Simulation summary

Compound; Symmetry; Case; Functional; Result; measured
CaNi4B; P6/mmm; C substituting for B, 1 in 6; r²SCAN; "lattice constant a 4.999 Å; lattice constant c 6.744 Å; mean distance from the doped site to its 6 nearest neighbours 1.949 Å; change in volume per atom -0.281 %"; -
Li4RuH6; R-3c; -; r²SCAN; "lattice constant a 8.103 Å; lattice constant c 9.876 Å"; -
TiPt7; C2/m; point defect Mo_Ti, 1 in 4; r²SCAN; "lattice constant a 5.559 Å; lattice constant b 5.559 Å; lattice constant c 8.351 Å; mean distance from the doped site to its 12 nearest neighbours 2.743 Å; change in volume per atom 0.196 %"; -
Ba2SiSe4; P21/m; Sn substituting for Si, 1 in 4; HSE06; "lattice constant a 7.124 Å; lattice constant b 7.131 Å; lattice constant c 9.191 Å; mean distance from the doped site to its 4 nearest neighbours 2.503 Å; change in volume per atom 2.283 %"; -
Ti9InPd17; I4mm; -; r²SCAN; "lattice constant a 9.808 Å; lattice constant c 8.663 Å"; -
CeCo2Ge2; I4/mmm; -; PBEsol; "lattice constant a 4.006 Å; lattice constant c 9.842 Å; density 8.481 g/cm³; mean distance to the nearest neighbour 2.477 Å; shortest distance between two atoms 2.318 Å"; a = 4.09, c = 10.23 Å (ThCr2Si2-type tetragonal, 300 K, powder x-ray diffraction)
CuGeAsTe; R3m; point defect C_As, 1 in 7; r²SCAN; "lattice constant a 4.028 Å; lattice constant c 20.04 Å; mean distance from the doped site to its 4 nearest neighbours 2.034 Å; change in volume per atom -4.423 %"; -
BaMgLa2O5; Immm; point defect Sr_Ba, 1 in 5; r²SCAN; "lattice constant a 3.902 Å; lattice constant b 6.046 Å; lattice constant c 11.89 Å; change in volume per atom 0.075 %"; -